Computed values

GW (G0W0@PBE) gives Ga4P2AsSb (Pmm2) a theoretical band gap of 0.94 eV.

WC predicts that W2MnFe intermetallic (No. 123) has a theoretical band gap of 0.00 eV.

PBE0@PBE gives ordered GaP0.25As0.75 (No. 38) (-3% biaxial strain parallel to (001)) a theoretical band gap of 2.27 eV. Measurements on GaP0.25As0.75 (alloy, F-43m) find a band gap of 1.72 eV (film, photoluminescence).

AM05 predicts that La2RuAlO6 (lanthanum ruthenium aluminum oxide) (No. 225) has a theoretical band gap of 0.00 eV.

r²SCAN gives beta-Ti3Au (Pm-3n) (+1.6% biaxial strain in the (001) plane, other dimensions held) a theoretical band gap of 0.00 eV. Experiment gives unstrained Ti3Au (A15, Pm-3n) a band gap of 0 eV (a metal, no gap).

WC predicts that ZrBaO2Se (No. 123) (10 GPa) has a theoretical band gap of 1.43 eV.

r²SCAN predicts that ZnSnBi2 intermetallic (No. 160) has a theoretical band gap of 0.00 eV.

r²SCAN gives AuCrO2 (C2/m) a theoretical band gap of 1.20 eV.

HSE06@PBE gives ferroelectric orthorhombic zirconia (-3.6% biaxial strain parallel to (100)) a theoretical band gap of 5.67 eV. In the lab, unstrained ZrO2 (phase not stated) shows a band gap of 5.8 eV.

GGA-PBE gives CdZrCSe (P3m1) (on the lattice of MgZrCSe) a theoretical band gap of 0.84 eV.

GW (G0W0@PBEsol) gives PbAl2HfO6 (lead aluminum hafnium oxide) (No. 123) a theoretical band gap of 3.46 eV.

SCAN gives C11b AlCr2 (No. 139) (+1% [110] uniaxial strain) a theoretical band gap of 0.00 eV.